Task: estimate the r2SCAN+rVV10 result for Ba2CuO2Br [R-3m] (T = 300 K).
Answer: κph ∥ a 4.9 W/mK, κL along b 4.9 W/mK and κ_lat (c axis) 4.1 W/mK

Task: estimate the r2SCAN meta-GGA result for SrSnTeO6 [P312] (at 300 K).
Answer: κph ∥ a 10 W/mK, κL along b 10 W/mK and κ_lat (c axis) 4.4 W/mK

Q: What does r2SCAN meta-GGA give for Sr3Rh2O6 [R-3c] (at 300 K)?
A: The lattice thermal conductivity is 4.9 W/mK, the monoisotopic lattice thermal conductivity is 4.9 W/mK, the lattice thermal conductivity κL for 100 nm grains is 3.7 W/mK, the phononic thermal diffusivity is 1.9 mm²/s, the volumetric specific heat at constant volume is 2.55 MJ/(m³ K) and the heat-capacity-weighted phonon–phonon linewidth in per cent of frequency is 2.5.

Task: estimate the r2SCAN meta-GGA result for bridgmanite (magnesium metasilicate) [Pnma] (T = 300 K).
Answer: lattice thermal conductivity 16 W/mK, monoisotopic lattice thermal conductivity 16 W/mK, lattice thermal conductivity κL for 100 nm grains 10 W/mK, phononic thermal diffusivity 4.7 mm²/s, volumetric specific heat at constant volume 3.30 MJ/(m³ K) and heat-capacity-weighted phonon–phonon linewidth in per cent of frequency 1.2
Experimentally, it has a thermal conductivity of 5.1 W/(m K) (perovskite, 300 K, dense body).

Task: estimate the r2SCAN+U result for NiAlCrO4 [P4_1] (T = 300 K).
Answer: lattice thermal conductivity 9.2 W/mK, monoisotopic lattice thermal conductivity 9.3 W/mK, lattice thermal conductivity κL for 100 nm grains 6.4 W/mK, phononic thermal diffusivity 3.1 mm²/s, volumetric specific heat at constant volume 2.95 MJ/(m³ K) and heat-capacity-weighted phonon–phonon linewidth in per cent of frequency 0.96

Task: estimate the r2SCAN meta-GGA result for double perovskite Sr2SmSbO6 (T = 300 K).
Answer: lattice thermal conductivity 2.9 W/mK, monoisotopic lattice thermal conductivity 2.9 W/mK, lattice thermal conductivity κL for 100 nm grains 2.2 W/mK, phononic thermal diffusivity 1.3 mm²/s, volumetric specific heat at constant volume 2.33 MJ/(m³ K) and heat-capacity-weighted phonon–phonon linewidth in per cent of frequency 2.8

Task: estimate the r2SCAN meta-GGA result for Mg7SiN6 [Ibam] (T = 600 K).
Answer: lattice thermal conductivity 4.3 W/mK, monoisotopic lattice thermal conductivity 4.4 W/mK, lattice thermal conductivity κL for 100 nm grains 3.6 W/mK, phononic thermal diffusivity 1.3 mm²/s, volumetric specific heat at constant volume 3.33 MJ/(m³ K) and heat-capacity-weighted phonon–phonon linewidth in per cent of frequency 4.2

Q: What does r2SCAN meta-GGA give for wurtzite boron monophosphide (T = 300 K)?
A: The κph ∥ a is 430 W/mK, the κL along b is 430 W/mK and the κ_lat (c axis) is 350 W/mK.
In the lab, BP (F-43m) shows a thermal conductivity of 350 W/(m K) (300 K). In the lab, BP (zincblende, F-43m) shows a thermal conductivity of 4.6 W/(cm K), or 460 W/(m K).

Task: estimate the r2SCAN+U result for pyrochlore Tl2Mn2O7 (T = 300 K).
Answer: lattice thermal conductivity 3.3 W/mK, monoisotopic lattice thermal conductivity 3.3 W/mK, lattice thermal conductivity κL for 100 nm grains 2.6 W/mK, phononic thermal diffusivity 1.1 mm²/s, volumetric specific heat at constant volume 2.88 MJ/(m³ K) and heat-capacity-weighted phonon–phonon linewidth in per cent of frequency 3.4

Q: What does r2SCAN meta-GGA give for Ruddlesden–Popper antiperovskite Li7O2Br3 (T = 300 K)?
A: The κph ∥ a is 2.8 W/mK, the κL along b is 2.8 W/mK and the κ_lat (c axis) is 1.4 W/mK.

Task: estimate the r2SCAN meta-GGA result for CeVO4Cl [C2/m] (T = 300 K).
Answer: lattice thermal conductivity 2.8 W/mK, monoisotopic lattice thermal conductivity 2.8 W/mK, lattice thermal conductivity κL for 100 nm grains 2.3 W/mK, phononic thermal diffusivity 1.4 mm²/s, volumetric specific heat at constant volume 1.99 MJ/(m³ K) and heat-capacity-weighted phonon–phonon linewidth in per cent of frequency 3.4

Task: estimate the r2SCAN+rVV10 result for chalcopyrite copper indium ditelluride (T = 300 K).
Answer: κph ∥ a 8.1 W/mK, κL along b 8.1 W/mK and κ_lat (c axis) 7.7 W/mK
Measurements on CuInTe2 (I-42d) find a thermal conductivity of 5.9 W/(m K) (300 K, less the electrons' part, lattice part) and a thermal conductivity of 4.9 W/(m K) (chalcopyrite, 300 K).